{"formula": "Mg₂MnSe₃", "sg": "Imm2", "case": "spins parallel", "xc": "r2SCAN", "largest spin moment on one atom [μB]": 4.423}
{"formula": "C₃S₈", "sg": "P1̄", "case": "at 1 GPa", "expt.": "C3S8 (P-1) at ambient pressure: volume = 20.98 Å³/atom (diffraction)", "xc": "rVV10", "volume [Å³ per atom]": 19}
{"formula": "ZrV2C2", "sg": "Immm", "xc": "WC", "formation energy [eV per atom]": -0.7}
{"formula": "GdAgS₂", "sg": "R3̄m", "xc": "HSE06", "magnetic moment [μB per atom]": 1.8}
{"formula": "NiAgAl₃", "sg": "Cm", "xc": "OFR2", "remark": "doubtful: it includes the strain energy of another functional's geometry", "formation energy [eV per atom]": -0.2}
{"formula": "SrRh₄P₃", "sg": "P4/mmm", "xc": "MACE-MPA-0 (machine-learned potential)", "volume [Å³ per atom]": 17}
{"formula": "Nb5Au", "sg": "C2/m", "xc": "PBEsol", "volume [Å³ per atom]": 17}
{"formula": "Zr₃WSe₆", "sg": "R3̄", "xc": "revTPSS", "remark": "doubtful: it includes the strain energy of another functional's geometry", "formation energy [eV per atom]": -1.1}
{"formula": "ZrTaSe₂Te₂", "sg": "P3̄m1", "xc": "HSE06+D3(BJ)", "remark": "without LO-TO splitting", "highest zone-center phonon [cm⁻¹]": 293}
{"formula": "Ba₂LaTaO₆", "sg": "R3̄", "case": "+1.5% uniaxial strain along [1-100]", "xc": "evGW0@r2SCAN", "remark": "doubtful: the cells may differ in a second way, such as a distortion that only some of them made, so their differences needn't come from the stated change", "computed band gap [eV]": 5.4}
{"formula": "Pd₂NiSn₄", "sg": "R3̄m", "case": "+4.5% uniaxial strain along [1-100], other dimensions held", "xc": "r2SCAN", "mean distance to the nearest neighbour [Å]": 2.668}
{"formula": "Cu₂GaAlSe₄", "sg": "Aem2", "case": "+3.6% biaxial strain in the (001) plane, other dimensions held", "expt.": "unstrained CuAl0.5Ga0.5Se2 (alloy): band gap = 2.21 eV (single crystal, 10 K, from A exciton series, wavelength-modulated reflectivity)", "xc": "SG4", "computed band gap [eV]": 0.0}